DFT results

- CaMgSe2 [R-3m]: LDA calculated VBM–CBM gap 2.15 eV
- CsSrTlCl₆ [P312, No. 149]: PBEsol+D3(BJ) calculated VBM–CBM gap 2.65 eV
- SiCN2 [Pmn21]: mTASK calculated VBM–CBM gap 2.45 eV
- Bi₂O₃ [R-3c, No. 167]: LC-ωPBE calculated VBM–CBM gap 8.17 eV [experiment: Bi2O3 (α): band gap 2.85 eV (indirect)]
- CsCl-type FeV, (001)-plane biaxial strain: -3%: HSE (remark: doubtful) calculated VBM–CBM gap 0.00 eV
- Mg2Hg3S4Te [R3m]: BLYP+D3 calculated VBM–CBM gap 0.00 eV
- Mg3Ir2RhAl3 [P-62m]: PBEsol+DMFT calculated VBM–CBM gap 0.00 eV
- NbPt [P2/m, No. 10], lattice fixed to that of NbCu: HSE calculated VBM–CBM gap 0.00 eV [experiment: unstrained NbPt (phase not stated): band gap 0 eV (a metal, no gap)]
- body-centered tetragonal ZnO, +2.4% [001] uniaxial strain: GLLB-SC calculated VBM–CBM gap 2.43 eV [experiment: unstrained ZnO (phase not stated): band gap 3.35 eV (bulk, listed as optical band gap)]
- CsRb2BiF6 [R3], -1% biaxial strain in the (0001) plane: HSEsol calculated VBM–CBM gap 6.20 eV
- ordered Hg₀.₅Zn₀.₅Te [R3m, No. 160]: r²SCAN0 calculated VBM–CBM gap 1.56 eV
- Mg2BeZnS4 [R3m]: r²SCAN calculated VBM–CBM gap 3.45 eV
- InCu₂SiS₄ [I-42m, No. 121]: HSE calculated VBM–CBM gap 0.00 eV
- CaFeOS [P2₁, No. 4], (100)-plane biaxial strain: +1.2%: HSE calculated VBM–CBM gap 2.96 eV [experiment: unstrained CaFeOS (polar hexagonal layered, CaZnOS type, P63mc): band gap 1.43 eV (powder, diffuse reflectance UV-visible spectroscopy)]
- ordered Na₀.₅Li₀.₅NbO₂ [P-3m1, No. 164], superlattice, 1/1 stacking: GW (G₀W₀@r²SCAN) calculated VBM–CBM gap 2.40 eV
- K₂PBr₅ [I4mm, No. 107], lattice fixed to that of K₂PCl₅: r²SCAN+D3(BJ) calculated VBM–CBM gap 2.26 eV
- As₃GaN₄ [P3m1, No. 156]: HSE calculated VBM–CBM gap 0.00 eV
- GaAl₂PAs₂ [I-4m2, No. 119], +2% [001] uniaxial strain: HSE calculated VBM–CBM gap 2.01 eV
- Sc₂Te [I4/mmm, No. 139], (001)-plane biaxial strain: -1.5%: r²SCAN calculated VBM–CBM gap 0.00 eV
- NiFe2ZnN [P4/mmm]: optB88-vdW calculated VBM–CBM gap 0.00 eV
- CdHg₂TeSSe [P2₁, No. 4]: HSE calculated VBM–CBM gap 0.70 eV
- LaScCu2 [Fm-3m]: HISS calculated VBM–CBM gap 0.00 eV
- ThSF₂ [Pmmn, No. 59]: GGA-PBEsol calculated VBM–CBM gap 2.52 eV
- SbNO [Cc, No. 9]: HSE calculated VBM–CBM gap 2.69 eV
- ordered Rb₀.₅K₀.₅NaSe₀.₅S₀.₅ [Imm2, No. 44]: GGA-PBEsol calculated VBM–CBM gap 2.15 eV
- K₂PbHfTe₄ [P2/m, No. 10], pressure: 2 GPa: DD-PBE0 calculated VBM–CBM gap 0.73 eV
- W₃VSi₄ [Pmmm, No. 47]: r²SCAN calculated VBM–CBM gap 0.00 eV
- TiAg2 [P6/mmm]: HSE calculated VBM–CBM gap 0.00 eV
- MnGa₂Se₄ [I-42m, No. 121]: GGA-PBEsol calculated VBM–CBM gap 0.60 eV [experiment: MnGa2Se4 (defective chalcopyrite, I-4): band gap 2.67 eV (single crystal, 0 K, temperature-dependent optical absorption)]
- V₃Cu [Cmmm, No. 65], pressure: 5 GPa: HSEsol calculated VBM–CBM gap 0.00 eV
- CrAu₅ [P2/m, No. 10]: SCAN+rVV10 (remark: not the ground state) calculated VBM–CBM gap 0.00 eV
- CdBi₂SiN₄ [I-42m, No. 121], pressure: 10 GPa: HSE calculated VBM–CBM gap 0.00 eV